DFT results

## O2Te (C2/c)
r2SCAN+rVV10 results
bulk modulus: 44 GPa
experiment: O2Te (tetragonal, P41212): bulk modulus = 43.73 GPa (298 K, adiabatic, Hill average from single-crystal constants, ultrasonic pulse)

## CaO12Pd3Ti4 (Im-3)
DFT (r2SCAN) results
bulk modulus: 232 GPa

## GeO6Sr2V (I4/mmm)
r2SCAN+U results
bulk modulus: 185 GPa

## Ga2Ni3Si4 (Immm)
DFT (r2SCAN) results
bulk modulus: 158 GPa

## Ru4Si6Th (I-42m)
r2SCAN+rVV10 results
bulk modulus: 188 GPa

## B4HfTa (R-3m)
DFT (r2SCAN) results
bulk modulus: 274 GPa

## N6Ta5 (P6_322)
DFT (r2SCAN) results
bulk modulus: 310 GPa
experiment: N6Ta5 (P63/mcm): bulk modulus = 287 GPa (powder, synchrotron XRD in a diamond anvil cell to 41 GPa)

## ThSn2O4 (I4/mmm)
r2SCAN+rVV10 results
bulk modulus: 65 GPa